Computed values

At the AM05 level, Zr3TiO8 [P-43m] (-0.8% biaxial strain in the (001) plane) shows a strain energy per atom of 2.053 meV/atom and a mean in-plane stress (negative in compression) of -3.507 GPa.

At the rVV10 level, monoclinic ordered Ta0.5Nb0.5PtS3Se [Cm] (-1.5% biaxial strain parallel to (001)) shows a frequency of the lowest Γ-point optical mode (negative values denote imaginary frequencies) of 61.68 cm⁻¹.

At the HSE06+D3 level, orthorhombic GaInS3 [Cmc21] (+1.5% biaxial strain parallel to (010)) shows an average volume per atom of 22.9 Å3/atom.

According to r2SCAN, orthorhombic Co2LaLuSi2 [Imma] (+2.4% [100] uniaxial strain, lateral dimensions fixed) has a mean nearest-neighbor separation of 2.507 angstrom, a min. La–1NN distance of 2.993 angstrom and a maximum first-shell bond length around lanthanum of 4.043 angstrom.

At the HLE17 level, tetragonal AlInMgS4 [I-4] shows an effective mass of electrons of 0.41 m_0.

According to vdW-DF-C09, cubic AuBa4 [Pm-3m] has a DOS within ~0.2 eV of E_F of 0.665 states/eV per atom.

According to SevenNet-0 (machine-learned potential), tetragonal CGe2Pb2Zr [I-4m2] (remark: doubtful: it relaxed to a cell whose proportions differ from the given one's by over 8%) has a frequency of the lowest Γ-point optical mode (negative values denote imaginary frequencies) of -65.49 cm⁻¹.

According to PBEsol, tetragonal CuPS3 [P42/mnm] (pressure: 8 GPa) has a computed band gap of 0.62 eV. In experiments on CuPS3 (P42/mnm) at ambient pressure, the band gap is 2.2 eV (298 K, UV-vis diffuse reflectance).

According to PBEsol, FeSeS [Pmn21] (+0.75% shear strain between [010] and [001]) has a frequency of the lowest Γ-point optical mode (negative values denote imaginary frequencies) of 164.4 cm⁻¹, a mean κ_lat (T = 300 K) of 30.25 W m⁻¹ K⁻¹ and an average κ_L at 300 K (isotopically pure) of 33.86 W m⁻¹ K⁻¹.

At the r2SCAN+SOC level, tetragonal Cl8HfTh [I-4m2] (remark: doubtful: the cell and its end members may not have kept one structure) shows an alloy formation enthalpy from the I41/amd parent compounds ThCl4 and HfCl4 of 19.49 meV/atom.

At the r2SCAN level, tetragonal CCaSnY2 [P4/mmm] (remark: doubtful) shows an intrinsic resistivity at 300 K of 44.4 μΩ cm.

According to BLYP, trigonal IO6RhSr [P312] has a frequency of the lowest Γ-point optical mode (negative values denote imaginary frequencies) of 110.7 cm⁻¹.

According to r2SCAN+SOC, plattnerite (O2Pb) (+1.5% biaxial strain parallel to (110)) has an average volume per atom of 14.4 Å3/atom. When unstrained O2Pb (P42/mnm) is measured, the volume is 13.87 Å³/atom (diffraction).

According to PBEsol, SrYPb4 [I-4m2] (remark: without LO-TO splitting) has a highest phonon wavenumber at q = 0 (without LO–TO splitting) of 129 cm⁻¹.

At the MACE-MPA-0 (machine-learned potential) level, Sc2In2N [R-3m] (remark: without LO-TO splitting) shows a highest phonon wavenumber at q = 0 (without LO–TO splitting) of 413 cm⁻¹.

According to HSE06, ZrWSi [Fmmm] has an E_form of -0.46 eV per atom.

According to PBEsol, cubic Cu6Ga2N [Fm-3m] has an E_form of 0.12 eV per atom.

At the PET-OMAD-S (machine-learned potential) level, tetragonal AlAs2B [P-4m2] (-3% biaxial strain parallel to (100)) shows a strain energy per atom of 20.56 meV/atom and a mean in-plane stress (negative in compression) of -6.226 GPa.

According to MACE-MPA-0 (machine-learned potential), hexagonal ordered ZrPtGa0.5Al0.5 [P-6m2] (remark: without LO-TO splitting) has a highest phonon wavenumber at q = 0 (without LO–TO splitting) of 307 cm⁻¹.

According to HSE06, tetragonal Ge2HgNiY [I-4m2] has an E_form of -0.38 eV per atom.

According to r2SCAN, rhombohedral FeKO6Sc2 [R-3] (lattice parameters set to KLa2FeO6 values) (remark: without LO-TO splitting) has a highest phonon wavenumber at q = 0 (without LO–TO splitting) of 642 cm⁻¹.

According to r2SCAN, orthorhombic Be2S5SnZn2 [Imm2] has an E_form of -0.86 eV per atom.

At the MACE-MPA-0 (machine-learned potential) level, perovskite F3KZn [Pm-3m] (pressure: 10 GPa) shows an average volume per atom of 12.6 Å3/atom. In the lab, F3KZn (Pm-3m) at ambient pressure shows a volume of 13.29 Å³/atom (diffraction).

At the r2SCAN level, orthorhombic ordered In0.75Al0.25P0.75Sb0.25 [Pmm2] (+1% biaxial strain parallel to (100)) (remark: without LO-TO splitting) shows a highest phonon wavenumber at q = 0 (without LO–TO splitting) of 377 cm⁻¹.